When Ca<sub>3</sub>SSe<sub>2</sub> in P-6m2 is calculated with PET-OMat-S+D3(BJ) (machine-learned potential), the bulk modulus K is 55 GPa. We ran PBEsol on W3MoO12 in P4 (remark: doubtful) and found that its hole effective mass (harmonic mean over directions) is 1.795 m₀. Experimentally, unstrained FeAsS (P21/c) has a band gap of 0.78 eV. When arsenopyrite iron arsenic sulfide (+2% equibiaxial strain in (100)) is calculated with GW (G₀W₀@PBE), the computed direct band gap is 0.844 eV. We ran rVV10 on Mo<sub>2</sub>S<sub>3</sub>Se in P2<sub>1</sub>/m (remark: doubtful: it includes the strain energy of another functional's geometry) and found that its E − E(Pmm2 ordering) is -0.630 meV/atom. We ran rev-vdW-DF2 on AgWP2Se6 in C2 and found that its enthalpy of formation is -0.04 eV/atom. We ran SevenNet-0 (machine-learned potential) on GaAlP2 in Cm (-2.25% uniaxial strain along [010], other dimensions held) and found that its strain energy is 3.995 meV/atom and its stress along the uniaxial loading direction (positive for tension) is -2.802 GPa. When TiTaGe<sub>2</sub> in P4/mmm is calculated with PBE, the volume per atom is 16.4 Å³ per atom. Experiment gives CoNi3 (alloy, Fm-3m) an ordered moment of 1.9 μB (for Co, neutron diffuse scattering). When L12 CoNi<sub>3</sub> in Pm-3m is calculated with PBEsol, the elastic constant C<sub>12</sub> is 182.7 GPa, the elastic constant C<sub>44</sub> is 153.0 GPa, the largest atomic spin magnetic moment is 1.676 μB, the Poisson's ratio (Voigt–Reuss–Hill average) is 0.291, the polycrystalline longitudinal elastic wave velocity v<sub>l</sub> is 6.322 km/s and the polycrystalline transverse sound velocity is 3.430 km/s. When Ta<sub>4</sub>WN<sub>5</sub> in P-6m2 is calculated with LDA, the D(E) averaged from about 0.2 eV below to about 0.2 eV above E<sub>F</sub> is 0.251 states/eV per atom. We ran SevenNet-0 (machine-learned potential) on LaYCo<sub>4</sub>P<sub>4</sub> in C2/m (+1% equibiaxial strain in (001)) and found that its strain energy is 1.714 meV/atom and its mean biaxial stress (tension positive) is 1.837 GPa. We ran r²SCAN on hexagonal PtSn and found that its wavenumber of the lowest-lying optical phonon at the Brillouin zone centre (negative if imaginary) is 74.21 cm^-1. When NbVO5 in Cm (-1.2% biaxial strain in the (001) plane) is calculated with PBE, the computed band gap is 1.83 eV. We ran SevenNet-l3i5 (machine-learned potential) on MgCd<sub>2</sub>ZnO<sub>4</sub> in P3m1 ((10-10) biaxial strain, ε<sub>∥</sub> = +2.4%, ε<sub>⊥</sub> = 0) and found that its strain energy is 12.18 meV/atom and its mean biaxial stress (tension positive) is 5.255 GPa. When CsCl-type ZrRu is calculated with PBEsol, the elastic constant C<sub>44</sub> is 67.85 GPa, the Poisson's ratio (Voigt–Reuss–Hill average) is 0.314, the polycrystalline longitudinal elastic wave velocity v<sub>l</sub> is 5.732 km/s, the polycrystalline transverse sound velocity is 2.987 km/s and the Debye temperature derived from elastic moduli is 388.4 K. Experimentally, unstrained RbZn4As3 (P4/mmm) has a volume of 22.52 Å³/atom (200 K, diffraction). We ran PBEsol on RbZn<sub>4</sub>As<sub>3</sub> in P4/mmm (-0.8% [110] uniaxial strain) and found that its volume per atom is 21.7 Å³ per atom. When Sc<sub>2</sub>AlN<sub>3</sub> in I4/mmm is calculated with PBEsol (remark: doubtful: it includes the strain energy of another functional's geometry), the enthalpy of formation is -1.76 eV/atom. When Cu<sub>2</sub>ScGaO<sub>4</sub> in P-3m1 is calculated with PBE+U (remark: doubtful), the hole effective mass (harmonic mean over directions) is 2.471 m₀. When chalcopyrite silver indium sulfide in I-42d (+3% equibiaxial strain in (110)) is calculated with PBEsol (remark: doubtful: the gap is so narrow that the bands may be inverted), the CBM effective mass is 0.05 m₀. We ran MS2 on Ga<sub>3</sub>AlP<sub>4</sub> in Cm (remark: doubtful) and found that its CBM effective mass is 0.24 m₀. In the lab, unstrained ZrCuHg2 (F-43m) shows a volume of 21.07 Å³/atom (diffraction). We ran PBE on ZrCuHg<sub>2</sub> in F-43m (+1% equibiaxial strain in (001)) and found that its volume per atom is 19.3 Å³ per atom. When AgInI<sub>2</sub> in I4/mcm (+1% equibiaxial strain in (110)) is calculated with r²SCAN, the strain energy is 0.734 meV/atom and the mean biaxial stress (tension positive) is 0.358 GPa. When Cr2SbTe in P-6m2 (-1.2% biaxial strain in the (0001) plane) is calculated with HSE06, the computed band gap is 0.00 eV. When In<sub>5</sub>GaAs<sub>6</sub> in Cm is calculated with MACE-MPA-0 (machine-learned potential), the wavenumber of the lowest-lying optical phonon at the Brillouin zone centre (negative if imaginary) is 40.95 cm^-1. When Ni<sub>4</sub>SiGe<sub>3</sub> in Pm (+2% [010] uniaxial strain) is calculated with PBEsol, the D(E) averaged from about 0.2 eV below to about 0.2 eV above E<sub>F</sub> is 0.289 states/eV per atom and the stress along the uniaxial loading direction (positive for tension) is 2.088 GPa.